Computed values

hcp nickel (P63/mmc, No. 194)
functional: GGA-PBEsol
average DOS within approximately ±0.2 eV of the Fermi level: 1.981 states/eV per atom
average band velocity magnitude at EF: 2.149 10⁵ m/s
spin polarisation in the vicinity of the Fermi level: -83.06 %
largest local spin magnetic moment μ_spin: 0.649 μ_B
experiment: Ni (Fm-3m): ordered moment = 0.6 μB (for Ni, reduced to saturation at 0 K)

bismuth oxysulphide (Pnnm, No. 58)
functional: r²SCAN
remark: doubtful: the cell may not be fully relaxed
electron effective mass m*: 0.21 m_0

Hf4N3 (C2/m, No. 12), -1% (001) biaxial strain
functional: PET-OMAD-S (machine-learned potential)
V/N: 12.8 A^3/atom

SnAg8 (I4/mmm, No. 139)
functional: GGA-PBEsol
bulk modulus K: 111 GPa

Au3Ag2MgBa (C2, No. 5)
functional: HSE12s
average DOS within approximately ±0.2 eV of the Fermi level: 0.314 states/eV per atom

InRu2Y3 (P4/mmm, No. 123)
functional: optB88-vdW
remark: doubtful: it includes the strain energy of another functional's geometry
formation energy per atom: -0.48 eV per atom

ZnCd2Mg2Se5 (R3m, No. 160)
functional: GGA-PBEsol
remark: doubtful: the gap is so narrow that the bands may be inverted
electron effective mass m*: 0.20 m_0

NiAlNa2O4 (P2/m, No. 10), at a pressure of 6 GPa
functional: r²SCAN
remark: not the ground state
largest local spin magnetic moment μ_spin: 0.887 μ_B

C6H11NO2 (Pna21), at 2 GPa
functional: M06-SX
calculated energy band gap: 6.93 eV

full-Heusler AlFeCo2, +2.4% (110) biaxial strain
functional: LDA
average DOS within approximately ±0.2 eV of the Fermi level: 0.382 states/eV per atom
average band velocity magnitude at EF: 4.720 10⁵ m/s
spin polarisation in the vicinity of the Fermi level: 19.69 %
largest local spin magnetic moment μ_spin: 2.649 μ_B
experiment: CoFe0.5Al0.5 (Pm-3m): ordered moment = 2.68 μB (film, 10 nm, for Fe, 300 K, XMCD sum rules)

ReV (R-3m, No. 166)
functional: LDA
remark: doubtful: it includes the strain energy of another functional's geometry
formation energy per atom: 0.07 eV per atom

PtPd2Ti3Ge2Si (Amm2, No. 38)
functional: HSE
remark: doubtful: it includes the strain energy of another functional's geometry
formation energy per atom: -0.88 eV per atom

Pt5Pd (C2/m, No. 12)
functional: HSE
calculated energy band gap: 0.00 eV

AlIrZr (P-62m, No. 189)
functional: r²SCAN
density ρ: 9.905 g/cm3
average nearest-neighbor distance ⟨dNN⟩: 2.659 angstrom
cell length a: 7.021 angstrom
lattice parameter c: 3.657 angstrom
average Al-site bond length (4 nearest neighbors): 2.608 angstrom

beta-KrF2 (P42/mnm), at 2 GPa
functional: r2SCAN+D3(BJ)
remark: doubtful
electron effective mass m*: 0.97 m_0

CuBa2O3 (Immm, No. 71)
functional: r²SCAN
cell length a: 3.798 angstrom
unit-cell edge length b: 4.116 angstrom
lattice parameter c: 13.07 angstrom
density ρ: 6.279 g/cm3
average nearest-neighbor distance ⟨dNN⟩: 2.199 angstrom
minimum distance from O to its nearest neighbors: 1.922 angstrom

Sc3AsSeS (Imm2), -1% biaxial strain in the (001) plane
functional: GGA-PBEsol
average DOS within approximately ±0.2 eV of the Fermi level: 0.435 states/eV per atom
energy relative to the unstrained structure: 2.190 meV/atom
mean biaxial stress (tension positive): -1.952 GPa

TlTi2N (R3m, No. 160)
functional: MACE-MPA-0 (machine-learned potential)
Hill-averaged shear modulus GH: 72.01 GPa
Hill-averaged Young's modulus: 185.0 GPa
elastic constant C11: 271.2 GPa
elastic constant C12: 97.33 GPa
elastic constant C13: 69.49 GPa
elastic constant C33: 273.4 GPa

strontium monoxide (P63/mmc, No. 194), +2% (11-20) biaxial strain
functional: HSE
energy at which optical absorption first reaches 10 per micrometre: 5.168 eV
optical reflectivity at a wavelength of 589 nm: 8.942 %
n(589 nm): 1.853
optical extinction coefficient at a wavelength of 589 nm: 0.000
n(193 nm): 2.236
optical extinction coefficient at a wavelength of 193 nm: 0.403
experiment: unstrained SrO (Fm-3m): refractive index = 1.87 (average index)

RhMgSi2 (P21/m, No. 11)
functional: PET-OMat-S (machine-learned potential)
V/N: 16.3 A^3/atom

Mo5Ge3 (I4/mcm, No. 140)
functional: GGA-PBEsol
V/N: 14.8 A^3/atom

Al2Ga2As3Sb (R3m, No. 160)
functional: r²SCAN
V/N: 24.4 A^3/atom

Te2Se (P63mc, No. 186), ε_[0001] = +3%, uniaxial
functional: revM11
calculated energy band gap: 4.44 eV

SnBeLi2Se4 (I-4, No. 82), at a pressure of 1 GPa
functional: GGA-PBEsol
V/N: 22.2 A^3/atom